MgRh5 [R32], at 6 GPa
functional: SCAN+rVV10
cell volume per atom: 13 Å³/atom

NaO [P6₃/mmc], 1.5 GPa
functional: DFT (r2SCAN)
cell volume per atom: 12 Å³/atom
measured: NaO (P-62m) at ambient pressure: volume 12.40 Å³/atom (diffraction)

Hf₂PtSe₃STe₂ [Cm], +1% equibiaxial strain in (001)
functional: r2SCAN+D3(BJ)
cell volume per atom: 26 Å³/atom

NaLiSeO₄ [I-4]
functional: SCAN0
cell volume per atom: 14 Å³/atom

NaLi₂Sb [R3m]
functional: DFT (r2SCAN)
cell volume per atom: 25 Å³/atom

KAlSbH [R3m], -1% biaxial strain in the (0001) plane
functional: PET-OMat-S (machine-learned potential)
cell volume per atom: 26 Å³/atom

Cd3Cu2ZnO6 [C2]
functional: MACE-MPA-0 (machine-learned potential)
cell volume per atom: 18 Å³/atom

ordered W₀.₅Mo₀.₅Si₀.₅Ge₁.₅ [Cm], uniaxial strain ε = -1% along [100]
functional: MACE-MPA-0 (machine-learned potential)
cell volume per atom: 15 Å³/atom

YAu₂Ge₂ [I4/mmm], 6 GPa
functional: hybrid DFT (HSE06)
cell volume per atom: 19 Å³/atom

AgAlSiS4 [I-4], +0.5% biaxial strain in the (001) plane
functional: DFT (LDA)
cell volume per atom: 21 Å³/atom

Rb2YScSe2S2 [P2/m]
functional: hybrid DFT (HSE06)
cell volume per atom: 28 Å³/atom

ordered In₀.₅Ga₀.₅Pd [Cmcm]
functional: HSEsol
cell volume per atom: 16 Å³/atom

Au2InSnSb2 [R3m]
functional: DFT-PBEsol
cell volume per atom: 25 Å³/atom

CuHgAl₄ [P4/mmm]
functional: WC
cell volume per atom: 18 Å³/atom

PtAu₅ [C2/m], 8 GPa
functional: DFT (r2SCAN)
cell volume per atom: 16 Å³/atom

In2AlGaTe4 [I-42m]
functional: DFT (r2SCAN)
cell volume per atom: 31 Å³/atom

Ca₂SbBr [R-3m]
functional: PET-OMAD-S (machine-learned potential)
cell volume per atom: 31 Å³/atom

BaMgZn2Ga2 [P-3m1]
functional: DFT (r2SCAN)
cell volume per atom: 22 Å³/atom

C15 NbCr₂, uniaxial strain ε = -1.2% along [110]
functional: DFT-PBEsol
cell volume per atom: 13 Å³/atom
measured: unstrained NbCr2 (Fd-3m): volume 14.13 Å³/atom (diffraction)

Li₂YScSe₄ [P2/m]
functional: DFT (r2SCAN)
cell volume per atom: 22 Å³/atom

NbS [P-6m2]
functional: rev-vdW-DF2
cell volume per atom: 16 Å³/atom
measured: volume 15.55 Å³/atom (diffraction)

Y₂Si₃Al₃ [Pmmm]
functional: r2SCAN+SOC
cell volume per atom: 18 Å³/atom

Al₂BiSbTe₄ [P2/m], 1 GPa
functional: TM
cell volume per atom: 26 Å³/atom

Sc2HfPd [P4/mmm]
functional: vdW-DF3-opt2
cell volume per atom: 20 Å³/atom